First-principles data

formula & symmetry & case & method & remark & result & experimental value \\
\hline
Y$_2$Pd$_5$Ag & No. 139 & neutral yttrium-on-silver antisite, 32-atom host supercell & vdW-DF-cx & - & density of states within about 0.4 eV of the Fermi level 0.291 states/eV per atom & - \\
half-Heusler TiCoAs & F-43m & - & r2SCAN+rVV10 & - & theoretical band gap 1.48 eV & - \\
Ca$_3$Mg$_3$In$_2$Ga & No. 189 & (10$\bar{1}$0)-oriented surface, slab thickness = 20.6 Å & DFT-HSE06 & - & work function 3.14 eV & - \\
TlSe-type In$_{0.5}$Ga$_{0.5}$Se & No. 140 & (100)-oriented surface, slab thickness = 12.2 Å & DFT-r2SCAN & - & surface energy 0.17 J/m² & - \\
CsCl-type CoSi & No. 221 & tungsten substitutional on cobalt, 6.25% W doping & DFT-r2SCAN & - & lattice constant a 2.783 Å; mean distance from the doped site to its 8 nearest neighbours 2.471 Å; change in volume per atom 2.204 % & - \\
CuSe$_2$ & - & (10$\bar{1}$0) slab, thickness of about 10 Å, with substitution of the outermost Se by S & DFT-PBEsol & - & work function 5.22 eV & - \\
Cu$_3$AsS$_4$ & No. 215 & lithium substitutional on arsenic, substituted fraction x = 1/8 & DFT-PBEsol & - & substitution energy -0.77 eV & - \\
Ba3Al2Sn2 & Immm & (100) surface, 9.1 Å film & DFT-r2SCAN & - & surface energy 0.75 J/m² & - \\
In$_7$N$_2$PAs$_4$ & No. 44 & neutral phosphorus-on-indium antisite (site 1 of 7), 28-atom host supercell & DFT-HSE06 & - & theoretical gap between filled and empty levels 0.094 eV & - \\
Pd$_2$AgCu$_3$ & No. 123 & - & r2SCAN+rVV10+SOC & - & density of states within about 0.2 eV of the Fermi level 0.232 states/eV per atom & - \\
La$_2$ScIr$_4$Ga$_3$ & No. 21 & barium substitutional on lanthanum, substituted fraction x = 1/6 & DFT-HSE06 & - & substitution energy 1.52 eV & - \\
In3Ga2Al3P8 & Pm & neutral Ga-on-Al antisite (site 3 of 3), 32-atom cell & DFT-r2SCAN & - & mean outward shift of the defect site's first shell of neighbours 0.001 Å; largest shift of a host atom 0.004 Å & - \\
HfWO$_5$ & No. 6 & - & PET-MAD-S 1.6 (machine-learned potential) & - & volume 12.8 Å³ per atom & - \\
CoCuSn$_4$ & No. 123 & nickel substitutional on copper, substituted fraction x = 1/4 & DFT-PBEsol & - & density of states within about 0.4 eV of the Fermi level 0.454 states/eV per atom & - \\
CuBC4N4 & P-43m & Hg substituting for B, 1 in 4 & DFT (LDA) & - & theoretical widest gap near the Fermi level 3.206 eV; theoretical gap between filled and empty levels 0.000 eV & - \\
CaPd$_4$Au$_8$ & No. 12 & neutral gold monovacancy (10-fold site), 26-atom host supercell & DFT-r2SCAN & - & density of states within about 0.4 eV of the Fermi level 0.376 states/eV per atom & - \\
AgIn$_5$ & - & (010) slab, ~13 Å thick & DFT-r2SCAN & - & work function 4.23 eV & - \\
CoSn$_4$ & No. 125 & (101)-oriented surface, slab thickness = 8.3 Å & DFT-HSE06 & - & density of states within about 0.2 eV of the Fermi level 0.378 states/eV per atom & - \\
delta-Pd$_2$Al$_3$ & - & silver substitutional on palladium, substituted fraction x = 1/18 & DFT-HSE06 & - & density of states within about 0.4 eV of the Fermi level 0.201 states/eV per atom & - \\
Heusler TiCo$_2$Si & - & (110)-oriented surface, slab thickness = 4.0 Å & PBEsol+DMFT & - & theoretical band gap 0.00 eV & - \\
ordered Cd$_{0.25}$Zn$_{0.75}$Se$_{0.5}$Te$_{0.5}$ & No. 8 & - & DFT-HSE06 & - & shortest distance between two atoms 2.472 Å & - \\
ordered In$_{0.25}$Ga$_{0.75}$N & No. 160 & neutral gallium monovacancy (site 1 of 3), 32-atom host supercell & DFT-HSE06 & doubtful: two programs disagree under PBEsol & net spin moment of the cell 3 μB & - \\
Pd$_2$Au$_2$Ag$_3$ & No. 12 & - & DFT-r2SCAN & - & volume 16.6 Å³ per atom & - \\
ordered Rb$_{0.75}$K$_{0.25}$Cl$_2$ & No. 1 & - & DFT-HSE06 & - & theoretical band gap 3.76 eV & - \\
ZrSn$_2$SSe$_5$ & No. 8 & - & HSE12s & - & theoretical band gap 0.97 eV & - \\
Zr$_3$Ta$_5$C$_8$ & No. 12 & neutral carbon monovacancy (site 3 of 4), 48-atom host supercell & DFT-r2SCAN & - & mean outward shift of the defect site's first shell of neighbours 0.112 Å; largest shift of a host atom 0.150 Å & - \\
Fe$_2$Al$_3$Si & No. 227 & nickel substitutional on silicon, substituted fraction x = 1/4 & DFT-r2SCAN & - & substitution energy 1.22 eV & - \\
V$_8$Zn & No. 139 & neutral boron in an interstitial position, Zn-rich limit, 27-atom supercell & SOGGA11 & doubtful: it includes the strain energy of another functional's geometry & formation energy 1.59 eV & - \\
TaPd$_8$ & No. 139 & (100)-oriented surface, slab thickness = 8.2 Å & DFT-PBEsol & - & work function 4.85 eV & - \\
La2AsSb & P4/mmm & - & DFT-r2SCAN & - & volume 32.6 Å³ per atom & - \\
TaVO5 & Pnma & - & PBE0-1/3 & - & theoretical widest gap near the Fermi level 5.010 eV; theoretical gap between filled and empty levels 5.010 eV & - \\
GdMn$_2$Si$_2$ & No. 139 & - & DFT-PBEsol & - & net magnetic moment 2.07 μB per atom & saturation moment per atom 0.9 μB (tetragonal ThCr2Si2-type, 5 K, vibrating sample magnetometry) \\